Q: What does PET-OMAD-S (machine-learned potential) give for ZrHfSe4 (P-4m2, tetragonal) (at 2 GPa)?
A: The average volume per atom is 22.6 Å3/atom.

Task: estimate the PET-MAD-S 1.6 (machine-learned potential) result for ZrGeSi4N8 (R3m).
Answer: average volume per atom 9.5 Å3/atom

Experiment gives TiSi2 (Fddd) a volume of 14.14 Å³/atom (diffraction).
Q: What does PET-OMat-S (machine-learned potential) give for TiSi2 (titanium disilicide) (Fm-3m, cubic)?
A: The average volume per atom is 17.4 Å3/atom.

Task: estimate the DFT-PBEsol result for CdHgSSe (P3m1).
Answer: average volume per atom 26.9 Å3/atom

Task: estimate the optB88-vdW result for Ga4PAsSb2 (Cm) (-1.6% biaxial strain in the (001) plane).
Answer: average volume per atom 25.8 Å3/atom

Task: estimate the DFT-PBE result for Al4CuNiIr2 (Cmmm, orthorhombic) (+2.4% uniaxial strain along [010]).
Answer: average volume per atom 13.3 Å3/atom

Q: What does MACE-MPA-0+D3(BJ) (machine-learned potential) give for AgLuOSe (I41md, tetragonal)?
A: The average volume per atom is 18.1 Å3/atom.

Q: What does revPBE give for ZnCo (P-6m2, hexagonal)?
A: The average volume per atom is 12.4 Å3/atom.

Task: estimate the PET-OMat-S (machine-learned potential) result for Ni4Co2FeMn (Pmm2, orthorhombic) (+0.5% biaxial strain in the (010) plane).
Answer: average volume per atom 11.2 Å3/atom

Task: estimate the DFT (r2SCAN) result for MoZrHf2N4 (P4mm, tetragonal) (at 4 GPa).
Answer: average volume per atom 11.2 Å3/atom

Q: What does DFT (LDA) give for ScInN2 (R-3m)?
A: The average volume per atom is 11.5 Å3/atom.

Q: What does PET-OMat-S+D3(BJ) (machine-learned potential) give for VNb2TaO10 (Pm, monoclinic) (+2.4% uniaxial strain along [010])?
A: The average volume per atom is 14.0 Å3/atom.

As measured, unstrained SiC (R3m) has a volume of 10.33 Å³/atom (diffraction).
Q: What does DFT (LDA) give for 4H-silicon carbide (P63mc, hexagonal) (+1.5% biaxial strain in the (0001) plane)?
A: The average volume per atom is 10.4 Å3/atom.

Task: estimate the MACE-MPA-0 (machine-learned potential) result for MgCo4Ge (P-6m2, hexagonal) (at 5 GPa).
Answer: average volume per atom 11.8 Å3/atom

Task: estimate the DFT-PBEsol result for GaLa6Mg (P4/mmm, tetragonal).
Answer: average volume per atom 29.9 Å3/atom

As measured, Ba2H6CoO6 (P21/c) has a volume of 10.73 Å³/atom (298 K, diffraction).
Q: What does SevenNet-l3i5 (machine-learned potential) give for Ba2H6CoO6 (P21/c, monoclinic)?
A: The average volume per atom is 11.1 Å3/atom.